Simulation summary

Calculations on AuNO2F6 (P2/m) (at 1 GPa) with r2SCAN+D3(BJ) yield a volume of 12.3 Å³ per atom.
Calculations on Cs2ThBr5I (I4mm, #107) (+0.8% strain applied along the [100] axis) with DFT (PBEsol) yield a volume of 40.1 Å³ per atom.
With r2SCAN50, we obtain for Ag2InAlS2Se2 (P1, #1) a volume of 24.2 Å³ per atom.
With r2SCAN meta-GGA, we obtain for B2 VRu (Pm-3m, #221) (+3% equibiaxial strain in (110)) a volume of 13.7 Å³ per atom. Experiment gives unstrained VRu (Pm-3m) a volume of 13.37 Å³/atom (diffraction).
Calculations on LiZrPdGa (F-43m) with TPSS yield a volume of 15.6 Å³ per atom.
With rev-vdW-DF2, we obtain for ScHf3Zr2 (P-62m, #189) a volume of 22.7 Å³ per atom.
With DFT (PBEsol), we obtain for YRu2AlSi (I4mm, #107) a volume of 17.0 Å³ per atom.
Calculations on VRu2Zn (Fm-3m, #225) (at p = 10 GPa) with HISS yield a volume of 12.5 Å³ per atom.